Simulation summary

crystal & symmetry & functional & volume [Å³/atom] & experiment \\
\hline
WAlB MAB phase & - & DFT (PBEsol) & 11.5 & - \\
LaPO$_{4}$ & P6$_{4}$22 & DFT (r2SCAN) & 16.3 & LaPO4 (P21/c): volume 12.74 Å³/atom (diffraction) \\
TlC$_{4}$N$_{3}$ & R-3c & DFT (r2SCAN) & 16.6 & - \\
PdAs$_{2}$O$_{6}$ & P-31m & DFT (r2SCAN) & 10.6 & - \\
Zr$_{2}$SnO$_{6}$ & C2/m & r2SCAN+rVV10 & 12.4 & - \\
ThPa$_{3}$Co$_{4}$Sn$_{4}$ & R3m & DFT (r2SCAN) & 22.0 & - \\
Pd$_{2}$AuIn & I4/mmm & DFT (r2SCAN) & 16.7 & - \\
Ag$_{2}$ZnTeI$_{2}$ & P3m1 & r2SCAN+rVV10 & 32.0 & - \\
Zr$_{7}$Nb & P-6m2 & DFT (r2SCAN) & 22.8 & - \\
CsScI3 & P63/mmc & r2SCAN+rVV10 & 39.3 & - \\
KNa$_{2}$B$_{3}$O$_{6}$ & C2 & DFT (r2SCAN) & 12.0 & - \\
KNbSeBr4 & C2 & r2SCAN+rVV10 & 31.1 & - \\